Simulation summary

## Cd2ZnSTe2 (P3m1), (11-20) surface, 4.3 Å film
DFT-PBEsol results
E_vac − E_VBM: 5.5 eV

## rutile hafnia, (110) surface, 6.8 Å thick film
DFT (LDA) results
E_vac − E_VBM: 7.8 eV

## lead(II) chloride (PbCl2) (No. 225), (110) surface, 7.3 Å thick film
hybrid DFT (HSE06) results
E_vac − E_VBM: 7.1 eV

## MgZnCl4 (P2/m), sheet, 2 layers
PBE+D3(BJ) results
E_vac − E_VBM: 7.9 eV

## hafnium germanate (HfGeO4) (No. 65), (100) surface, 9.9 Å thick film
DFT (r2SCAN) results
E_vac − E_VBM: 8.0 eV

## tetradymite-type Sb2SeTe2 (No. 166), 2D sheet, 2-layer
DFT (LDA) results
E_vac − E_VBM: 5.0 eV

## ordered InP0.5Sb0.5 (No. 156), (11-20) surface, 6.7 Å thick film
HSE06+D3(BJ) results
E_vac − E_VBM: 5.4 eV

## In2GaSe2S (No. 8), 2D sheet, 1L nanosheet
PBE+D3(BJ) results
remark: doubtful
E_vac − E_VBM: 5.9 eV

## Sc2Te3, sheet
vdW-DF-cx results
E_vac − E_VBM: 5.3 eV

## CdHg4S5 (R3m), (11-20) surface, 4.1 Å film
DFT-PBEsol results
E_vac − E_VBM: 5.6 eV

## GeSb2Se2Te2 (No. 160), 2D sheet, 1L nanosheet
r2SCAN+rVV10 results
remark: doubtful
E_vac − E_VBM: 5.0 eV

## Si3GeSn2 (No. 44), (010) surface, 8.3 Å film with H-terminated surfaces
DFT (r2SCAN) results
E_vac − E_VBM: 4.5 eV

## Al4P3As (R3m), (11-20) surface, 7.9 Å film
hybrid DFT (HSE06) results
E_vac − E_VBM: 6.1 eV

## SnGeSi4 (No. 44), (010) surface, 8.1 Å film with H-terminated surfaces
PW91 results
E_vac − E_VBM: 4.5 eV

## boron antimonide (BSb) (No. 216), (110) surface, 3.7 Å thick film
RPBE results
E_vac − E_VBM: 4.8 eV

## tungsten disulphide (WS2), 2D sheet
DFT-PBE results
E_vac − E_VBM: 5.7 eV

## In2AlP2As (No. 8), (010) surface, 8.2 Å thick film
PBE+D3 results
E_vac − E_VBM: 5.2 eV

## niobium(V) oxide (Nb2O5) (No. 59), (010) surface, 12.9 Å thick film
DFT-PBE results
E_vac − E_VBM: 5.8 eV
experiment: Nb2O5 (phase not stated): ionisation energy 7.79 eV

## Sn2GeSiO8 (No. 35), (100) surface, 9.6 Å thick film
DFT-PBE results
E_vac − E_VBM: 7.0 eV

## zinc telluride (ZnTe), (110) surface, 8.5 Å thick film
DFT (LDA) results
E_vac − E_VBM: 5.3 eV
experiment: ionisation energy 5.76 eV ((110) face)

## ordered K0.5Rb0.5Au (No. 225), (110) surface, 14.5 Å thick film
PBE+D3 results
E_vac − E_VBM: 2.7 eV

## Sb3GaSe3STe2, 2D sheet
r2SCAN+D3(BJ) results
remark: doubtful
E_vac − E_VBM: 5.0 eV

## beta-germanium(IV) nitride (No. 176), (0001) surface, 6.2 Å thick film
DFT-PBE results
E_vac − E_VBM: 6.1 eV

## alpha-CsCl (Pm-3m), (110) surface, 23.0 Å film
PBE+D3(BJ) results
E_vac − E_VBM: 5.4 eV
experiment: CsCl (Pm-3m): ionisation energy 7.71 eV (photoelectric threshold)

## ordered PbS0.5Te0.5 (No. 166), (11-20) surface, 8.7 Å thick film
DFT-PBEsol results
E_vac − E_VBM: 4.7 eV

## ordered AlP0.5As0.5 (No. 160), (11-20) surface, 7.9 Å thick film
DFT (r2SCAN) results
E_vac − E_VBM: 5.8 eV

## Al3Sb2As (P3m1), (11-20) surface, 4.3 Å film
HSE06@PBE results
E_vac − E_VBM: 5.6 eV

## SnCrTe3, sheet
DFT-PBE results
E_vac − E_VBM: 4.9 eV

## SrCdSbF (No. 129), (100) surface, 4.4 Å thick film
PBE+D3(BJ) results
E_vac − E_VBM: 3.6 eV

## germanium (Ge) (No. 96), (001) surface, 5.4 Å film with H-terminated surfaces
DFT-PBEsol results
E_vac − E_VBM: 5.2 eV

## InGaAlAs3, (010) thin film, ~10 Å thick ({100} of the parent tetragonal lattice)
DFT (r2SCAN) results
E_vac − E_VBM: 5.3 eV

## lithium nitride hydride (Li4NH) (No. 88), (001) surface, 7.4 Å thick film
PBE0@PBE results
E_vac − E_VBM: 3.6 eV